Simulation summary

[HSE06+D3] monoclinic PNO₂F₆ (space group C2/m, No. 12), -2% biaxial strain in the (001) plane: calculated bandgap energy = 5.76 eV
[DFT (PBEsol)] cubic ordered Ba₀.₅Sr₀.₅Zr₀.₅Ti₀.₅O₃ (space group F-43m, No. 216), +1.5% uniaxial strain along [001]: conduction-band effective mass = 0.59 m0
[HISS+SOC] NiAl (space group P213): calculated bandgap energy = 0.00 eV; vs measured: NiAl (CsCl structure, Pm-3m): band gap = 0 eV (metallic, no gap)
[PBEsol+DMFT] trigonal Pt₄VSi₅ (space group P3m1, No. 156), +0.8% biaxial strain in the (0001) plane: largest persistent d-electron local moment in the paramagnet = 0.436 μB, largest unscreened (instantaneous) d-shell local moment = 1.950 μB, quasiparticle mass enhancement = 1.190
[r2SCAN meta-GGA] LiAlSiS4 (space group I-4): mean atomic volume = 21.2 Å3/atom
[GLLB-SC] 2H delafossite AlAgO₂, +6.75% shear strain between [0001] and [11-20]: conduction-band effective mass = 0.52 m0
[r2SCAN meta-GGA] tetragonal Co₅Mn₄ (space group I4/mmm, No. 139), +1.2% uniaxial strain along [100]: mean atomic volume = 12.2 Å3/atom
[r2SCAN meta-GGA] cubic IrMnZrGe (space group F-43m, No. 216): elastic constant C44 = 80.84 GPa, Poisson's ratio (Hill) = 0.320, polycrystalline P-wave velocity = 5.331 km s⁻¹, transverse acoustic velocity vT in polycrystalline form = 2.742 km s⁻¹, Debye temperature from elastic wave velocities = 371.9 K
[DFT-LDA] TaNbC2 (space group P-6m2): E_form = -0.58 eV atom⁻¹
[MS2] InGa3P4 (space group P3m1) (remark: doubtful: it includes the strain energy of another functional's geometry): E_form = -0.34 eV atom⁻¹
[SG4] InS (space group Fm-3m), at 1.5 GPa: mean atomic volume = 21.2 Å3/atom; vs measured: InS (Pnnm) at ambient pressure: volume = 23.29 Å³/atom (diffraction)
[DFT (PBEsol)] rhombohedral SnInNi (space group R3m, No. 160): mean atomic volume = 19.6 Å3/atom